DFT results

With r²SCAN, we obtain for HfTi3O8 (space group C2/m) a computed smallest direct gap of 2.357 eV.

With HSE06, we obtain for stishovite (silica) a computed smallest direct gap of 7.500 eV. Measurements on it find an optical gap of 8.75 eV (single crystal, 290 K, optical absorption threshold).